InGa3AlSb5 in Cm, uniaxial strain ∥ [1-100]: +3%
functional: PET-MAD-S 1.6 (machine-learned potential)
energy difference ΔE with respect to the unstrained lattice: 5.630 meV atom⁻¹
longitudinal stress in uniaxial tension (+) or compression (−): 2.068 GPa

Sc6WO12 in R-3, uniaxial strain ∥ [1-100]: -2%
functional: HSE
mean atomic volume: 11.3 Å³ per atom
observed: unstrained Sc6WO12 (R-3): volume 11.64 Å³/atom (diffraction)

MnAg2 in C2/m
functional: r²SCAN
formation energy per atom: 0.04 eV/atom

CrMnSe4 in C2/m
functional: rVV10
remark: without LO-TO splitting
highest optical phonon frequency at Γ: 255 cm-1

MnN2Se2 in P-3m1
functional: r²SCAN+rVV10
formation energy per atom: -0.41 eV/atom

CaMgPH in R-3m, (0001) in-plane biaxial strain of +2%
functional: DD-PBE0
calculated direct gap E_g,dir: 3.181 eV

BaAs2O6 in C2/c, -0.75% uniaxial strain along [001]
functional: r²SCAN
electron effective mass: 0.49 mₑ

YScCu2O4 in P-3m1
functional: SevenNet-l3i5 (machine-learned potential)
remark: without LO-TO splitting
highest optical phonon frequency at Γ: 727 cm-1

CsNa2SbSe4 in I-42m
functional: MACE-MPA-0 (machine-learned potential)
remark: without LO-TO splitting
highest optical phonon frequency at Γ: 231 cm-1

BaSrNi2Sn2 in Cm, (001)-plane biaxial strain: +1.5%, cell clamped out of plane
functional: PET-MAD-S 1.6 (machine-learned potential)
energy difference ΔE with respect to the unstrained lattice: 3.585 meV atom⁻¹
mean in-plane stress σ_∥ (positive = tensile): 1.440 GPa

LuAgO2 in P63/mmc
functional: r²SCAN-L
remark: doubtful
orientationally averaged effective hole mass (harmonic average): 1.577 mₑ

octafluoronaphthalene (C10F8)
functional: HSE06+D3(BJ)
lowest optical phonon frequency at Γ (imaginary shown as negative): 19.12 cm-1

Ge3S2Te4 in P3m1, pressurized to 2 GPa
functional: LDA
near-Fermi-level density of states (DOS, window half-width ≈ 0.2 eV): 0.589 states/eV per atom

LiCrTe2 in P-3m1, spins 120° spiral
functional: LDA+U
largest on-site spin moment: 3.487 μB
magnetic energy difference ΔE vs. the FM-start calculation: -8.306 meV per Cr atom
observed: LiCrTe2 (P-3m1): ordered moment 3.09 μB (for Cr, 1.8 K, neutron powder diffraction)

C34H24Te2 in C2/c
functional: HSE06+D3(BJ)
calculated band gap: 0.98 eV

Pb2SnO4 in I4/mmm, pressurized to 12 GPa
functional: M06-HF
calculated band gap: 9.25 eV

ThTlLiSe3 in Cmcm
functional: GGA-PBEsol
mean atomic volume: 27.1 Å³ per atom

UNiGa5 in P4/mmm
functional: HSE
remark: not the ground state
spin polarisation in the vicinity of the Fermi level: -10.59 %
largest on-site spin moment: 1.932 μB

ScGaAl2N4 in Pm, ordered Pm structure with 62% unlike-atom pairs
functional: GGA-PBEsol
mean atomic volume: 11.6 Å³ per atom

MoRuCo in P63/mmc
functional: LDA
near-Fermi-level density of states (DOS, window half-width ≈ 0.2 eV): 0.699 states/eV per atom

Hf2CoIn in P4/mmm
functional: LDA
remark: doubtful
mean atomic volume: 17.4 Å³ per atom

Sc2Ge2Te7 in C2/m
functional: GGA-PBEsol
lattice parameter a: 9.645 Å
lattice constant b: 11.53 Å
c-axis length: 6.645 Å
density: 5.137 g/cm^3
mean nearest-neighbour (NN) spacing: 2.681 Å
conventional-cell β: 99.17 deg

NiCu4 in I4/mmm
functional: PET-OMat-S (machine-learned potential)
bulk modulus K: 155 GPa

Zr6O3N in R32, ordered R32 structure with 0% unlike-atom pairs
functional: SevenNet-l3i5 (machine-learned potential)
formation energy per atom: -1.91 eV/atom